rodolicoite (FePO4): calculated and measured properties

Bulk modulus. Calculations give 26 GPa with r²SCAN+U and 25 GPa with DFT-r2SCAN. Measurements give 24.2 GPa (high-pressure neutron powder diffraction).

Density. Calculations give 3.02 g/cm³ with r²SCAN+U and 3.01 g/cm³ with DFT-r2SCAN. In the lab it is 3.02 g/cm³ (α, trigonal) and 3.05 g/cm³ (α).

Curie-Weiss temperature. Calculations give -80 K with r²SCAN+U. Experiment gives -60 K (trigonal).

Formation energy. Calculations give -2.103 eV/atom with DFT-r2SCAN and -2.181 eV/atom with r²SCAN+U. Measurements give -1267 kJ/mol, or -2.189 eV/atom (formation enthalpy, α, 298 K).

Volume. Calculations give 13.84 Å³/atom with r²SCAN+U and 13.85 Å³/atom with DFT-r2SCAN. Measurements give 13.62 Å³/atom (173 K, diffraction).